Calculated properties

Compound & Space group & System & Theory & Remark & Theoretical E_gap [eV] & experiment \\
\hline
SnSSe & C2/m & +1% uniaxial strain along [010] & GW (G0W0@PBEsol) & - & 1.12 & SnSSe (alloy, P-3m1): band gap = 1.59 eV (nanostructure, diffuse reflectance) \\
alpha-Sn & #227 & - & LDA (VWN) & - & 0.00 & band gap = 0.0 eV (α (gray tin), zero-gap) \\
SnGeSTe & R3m & -1.2% biaxial strain in the (0001) plane & B3LYP & doubtful: the step to a band edge, which was taken from another method's bands, may not hold here & 0.78 & - \\
BaSr₂Cl₆ & #174 & (0001) in-plane biaxial strain of -4.5%, no out-of-plane cell relaxation & BLYP & - & 4.90 & - \\
WMoP₂As₂ & #8 & [001] axis strained uniaxially by -1% & TPSS & - & 0.00 & - \\
GeSc2S4 & I-4m2 & - & B3PW91 & - & 1.67 & - \\
CdHgSe2 & P-4m2 & -4.5% biaxial strain in the (001) plane, other dimensions held & r²SCAN+rVV10 & - & 0.22 & - \\
GeCl₂ & - & nanosheet & r²SCAN & - & 2.97 & - \\